{"formula": "C₂Mo₂N₃Ti₃", "sg": "R3m", "xc": "AM05", "remark": "doubtful: it includes the strain energy of another functional's geometry", "ΔE_f [eV atom⁻¹]": -0.9}
{"formula": "Cu5Zn4Tl", "sg": "P4/mmm", "xc": "PET-OMAD-S (machine-learned potential)", "ΔE_f [eV atom⁻¹]": 0.0}
{"formula": "Y4HfZr3O14", "sg": "R-3m", "case": "-1.5% biaxial strain in the (0001) plane", "xc": "PBE0@PBE", "calculated minimum vertical band gap [eV]": 5.368}
{"formula": "C₅H₅BO₄", "sg": "P2₁/c", "experiment": "a = 3.66, b = 14.252, c = 11.447 Å (100 K, on the paper's own axes)", "xc": "r²SCAN+D3(BJ)", "lattice parameter along the a axis [Å]": 3.610, "cell length b [Å]": 14.17, "c lattice constant [Å]": 11.20, "ρ [g/cm^3]": 1.633, "nearest-neighbor distance averaged over all atoms [Å]": 1.142, "∠(a, c) of the conventional cell [degrees]": 96.94}
{"formula": "FeCo5Ga4", "sg": "P4/mmm", "case": "+1.6% biaxial strain in the (100) plane, other dimensions held", "xc": "GGA-PBEsol", "DOS near E_F (about ±0.2 eV) [states/eV per atom]": 0.530, "spin polarization near E_F [%]": 16.06, "highest spin magnetic moment among all atomic sites [Bohr magnetons]": 2.799, "average in-plane stress (tensile positive) [GPa]": 6.409}
{"formula": "Li₂O₃Ru", "sg": "C2/c", "case": "C2 ordering, 56% unlike pairs", "xc": "GGA-PBEsol", "DOS near E_F (about ±0.4 eV) [states/eV per atom]": 0.484, "spin polarization near E_F [%]": 13.27, "highest spin magnetic moment among all atomic sites [Bohr magnetons]": 0.783}
{"formula": "MgZnSe2", "sg": "P-6m2", "xc": "PET-MAD-S 1.6 (machine-learned potential)", "stiffness matrix element C44 [GPa]": 28.14, "ν_H": 0.338, "longitudinal wave velocity of the polycrystalline aggregate [km/s]": 4.343, "polycrystalline transverse sound velocity [km/s]": 2.150, "Debye temperature from elastic constants [K]": 251.2}
{"formula": "BaAg2Ge3", "sg": "P6/mmm", "xc": "r²SCAN", "ρ [g/cm^3]": 7.071, "nearest-neighbor distance averaged over all atoms [Å]": 2.887, "lattice parameter along the a axis [Å]": 5.960, "c lattice constant [Å]": 4.358, "average Ge-site bond length (8 nearest neighbors) [Å]": 2.878}
{"formula": "Mo₅Re", "sg": "C2/m", "xc": "r²SCAN+rVV10", "DOS near E_F (about ±0.2 eV) [states/eV per atom]": 0.717}
{"formula": "Cu₅Ni₃", "sg": "Cmmm", "xc": "r²SCAN", "DOS near E_F (about ±0.2 eV) [states/eV per atom]": 0.818}
{"formula": "Co₄NbRu", "sg": "F-43m", "case": "-0.75% equibiaxial strain in (111)", "xc": "GGA-PBEsol", "energy relative to the unstrained structure [meV/atom]": 2.038, "average in-plane stress (tensile positive) [GPa]": -3.229}
{"formula": "C₄H₄N₆O₅", "sg": "P2₁/c", "experiment": "optical gap 2.45 eV (295 K, optical absorption edge)", "xc": "rVV10", "calculated band gap [eV]": 1.2}